DFT (PBE) run on cubic CsRbGeF6 (space group No. 216) finished: atomic volume = 20.2 Å³/atom
PET-MAD-S 1.6 (machine-learned potential) run on WZ AlAs finished: atomic volume = 23.0 Å³/atom; vs measured: AlAs (F-43m): volume 22.67 Å³/atom (diffraction)
optB88-vdW run on monoclinic Mn5O8 (space group No. 12) finished: highest spin magnetic moment among all atomic sites = 4.125 μ_B; vs measured: ordered moment 2.4 μB (for Mn, 9 K, neutron powder diffraction)
DFT (PBEsol) run on TiBrCl (space group P4/nmm), (100) surface, 6.9 Å film (remark: doubtful: it includes the strain energy of another functional's geometry) finished: surface energy per unit area = 0.33 J m⁻²
MACE-MPA-0 (machine-learned potential) run on monoclinic GeCSi10 (space group No. 8) finished: B_0 = 73 GPa
DFT (PBE) run on tetragonal Hf5TiN6 (space group No. 123), substitutional Zr on the Hf site (ZrHf) (site 1 of 3), dopant: Zr, 20% finished: electronic DOS in a window of about ±0.4 eV centered on the Fermi energy = 0.337 states/eV per atom
DFT-LDA run on LaMn2Si2 (space group I4/mmm) finished: magnetic moment per atom = 0.72 μB/atom; vs measured: saturation moment per atom 0.616 μB (ThCr2Si2 type, powder, 4.2 K, at 20 kOe, Faraday method)
r2SCAN meta-GGA run on SnGeTe2 (space group P4/mmm), neutral Sn vacancy, 32-atom cell, from the pure elements (remark: doubtful: it includes the strain energy of another functional's geometry) finished: defect formation energy = 0.13 eV
DFT-LDA run on tetragonal Ca2CuO2Cl2 (space group No. 139), (100) facet, 9.5-Å-thick slab finished: surface energy per unit area = 1.04 J m⁻²
PET-MAD-S 1.6 (machine-learned potential) run on ZnSiAsSb (space group R3m), (11-20) surface, 4.1 Å film finished: surface energy per unit area = 0.58 J m⁻²
DFT (PBE) run on monoclinic ScBSO2 (space group No. 9) finished: computed band gap = 3.08 eV
DFT (PBEsol) run on rhombohedral Pt3Pd2 (space group No. 166), (10-11) facet, 4.8-Å-thick slab finished: average nearest-neighbor distance ⟨d_NN⟩ = 2.571 Å, film thickness t from the outermost nuclear positions = 3.972 Å, smallest interatomic separation = 2.531 Å
DFT-LDA run on monoclinic Cu2GeS3, (010) facet, 17.0-Å-thick slab finished: EA = 5.01 eV
SCAN run on AlN, (10-10) facet, 13.5-Å-thick slab (remark: doubtful: it includes the strain energy of another functional's geometry) finished: surface energy per unit area = 2.41 J m⁻²
DFT-LDA run on graphite (C) (space group P63/mmc), N substituting for C (site 1 of 2), 2.08% N (remark: doubtful) finished: total magnetization of the cell = 0.185 μ_B, highest spin magnetic moment among all atomic sites = 0.014 μ_B
PW91 run on Ta2O5 (space group Cmmm), (010) surface, 13.0 Å film finished: EA = 4.54 eV; vs measured: Ta2O5 (phase not stated): electron affinity 3.3 eV
DFT (PBE) run on Lu2Si2O7 (space group C2/m), (110) surface, 16.0 Å film finished: surface energy per unit area = 0.94 J m⁻²
DFT-LDA run on triclinic YIn2Ga9N12 (space group No. 1) finished: computed band gap = 1.18 eV
GW (G0W0 from PBEsol) run on rock-salt CaSe finished: computed band gap = 3.56 eV; vs measured: band gap 3.85 eV (NaCl structure, 2 K, indirect, X-Gamma)
DFT (PBEsol) run on Sn2GeSeTe2 (space group P3m1) finished: lowest optical phonon frequency at Γ (imaginary shown as negative) = 52.40 1/cm
EAM (force field) run on PdNi4 (space group C2/m) finished: atomic volume = 11.9 Å³/atom
DFT (PBEsol) run on AlCu (space group R-3m), (10-10) surface, 4.8 Å film finished: work function φ = 4.48 eV
HSE06@PBE run on orthorhombic HgZn2S2Se (space group No. 44), (100) facet, 5.9-Å-thick slab finished: EA = 3.76 eV
r2SCAN meta-GGA run on ZrTiO4 (space group I41/a) finished: computed band gap = 3.65 eV; vs measured: ZrTiO4 (alloy, Pbcn): band gap 3.65 eV (diffuse reflectance at room temperature)